Computed values

Hf2ZrTiO8 (space group Cmmm) by DFT (PBEsol) → volume 12 Å³/atom
W$_3$MoO$_{12}$ (space group Pmm2), biaxially strained by +1.6% in the (001) plane by DFT (PBEsol) → lattice constant a 5.385 Å, lattice constant b 10.78 Å, lattice constant c 3.904 Å, density 6.152 g/cm³, mean distance to the nearest neighbour 1.835 Å, shortest distance from W to its first shell of neighbours 1.764 Å
ScInN2 (space group Cmmm) by HSE06 hybrid DFT → calculated band gap 2.1 eV
RuCo3GeSi3 (space group R3), +0.75% biaxial strain in the (0001) plane by DFT (PBEsol) → magnetic moment 0.1 μB/atom
Tl$_2$SnCl$_6$ (thallium hexachlorostannate) (space group Fm$\bar{3}$m) by WC (remark: doubtful) → hole mass (harmonic mean over directions) 1.576 m_e
CdZnNb2S7 (space group C2) by HSEsol → calculated band gap 1.3 eV
ZnTeO$_4$ (space group P2/c) by DFT (PBE) → volume 12 Å³/atom
PtTi (space group P2$_1$3) by r2SCAN meta-GGA → volume 16 Å³/atom [experiment: PtTi (Pm-3m): volume = 16.26 Å³/atom (diffraction)]
Ni3Ag2CuSn2 (space group Pmm2), +3% biaxial strain in the (001) plane by r2SCAN meta-GGA → longest distance from Ag to its first shell of neighbours 3.061 Å, strain normal to the (001) plane -5.288 %
TaNb$_2$W$_3$C$_5$ (space group Cm), biaxially strained by -1% in the (010) plane by MACE-MPA-0 (machine-learned potential) → volume 12 Å³/atom
Sc$_3$In$_2$N$_5$ (space group R$\bar{3}$m), biaxially strained by +1.5% in the (0001) plane by DFT (PBE) → lowest optical phonon at the zone centre (negative if imaginary) 77.16 cm⁻¹
InAlP$_2$ (space group P$\bar{4}$m2) by DFT (PBEsol) → calculated smallest direct gap 1.656 eV [experiment: Al0.5In0.5P (alloy, F-43m): smallest direct gap = 2.69 eV (film, 5 K)]
SnSi$_4$C$_5$ (space group P3m1) by DFT (PBE) → lowest optical phonon at the zone centre (negative if imaginary) 102.3 cm⁻¹
PbIBr (space group P4/nmm) by PBE0 → calculated smallest direct gap 3.205 eV
InGa3Te2Se2 (space group P3m1), +2% biaxial strain in the (0001) plane, other dimensions held by r²SCAN+rVV10 → calculated smallest direct gap 0.414 eV
rhombohedral germanium selenide by PET-MAD-S 1.6 (machine-learned potential) → bulk modulus 31 GPa [experiment: GeSe (Pnma): bulk modulus = 37.9 GPa]
Ag$_5$FCl$_4$ (space group I4/mmm), biaxially strained by +3% in the (100) plane by PET-OMAD-S (machine-learned potential) → energy relative to the unstrained cell 5.470 meV/atom, mean in-plane stress, positive in tension 1.405 GPa
Cr$_7$Ru$_6$C$_8$ (space group P6/m) by DFT (PBE) → calculated gap between filled and empty bands at the mesh's k-points, which can be wider than the band gap (0 if under 0.1 eV) 0.00 eV
WS2, sheet by DFT (PBEsol) → calculated smallest direct gap 1.935 eV
fluorite-type germanium dioxide by MACE-MPA-0 (machine-learned potential) → formation energy -1.2 eV/atom [experiment: GeO2 (hexagonal, P3121): formation enthalpy = -558.35 kJ/mol (298 K)]
TaW3Ag (space group Cm), +2% uniaxial strain along [001], other dimensions held by DFT (PBEsol) → energy relative to the unstrained cell 8.429 meV/atom, uniaxial stress, positive in tension 8.128 GPa
half-Heusler VFeSb, at the lattice parameters of NbFeSb by PBE+U (remark: doubtful; without LO-TO splitting) → highest zone-center phonon 235 cm-1
ZrNbNi2 (space group Pm), -2.4% uniaxial strain along [010] by r2SCAN meta-GGA → volume 15 Å³/atom
Ba$_2$LaSbO$_6$ (space group R$\bar{3}$), +1.5% shear deformation between [1$\bar{1}$00] and [11$\bar{2}$0] by r2SCAN meta-GGA → mean distance to the nearest neighbour 2.189 Å, shortest distance from La to its first shell of neighbours 2.355 Å, longest distance from La to its first shell of neighbours 2.367 Å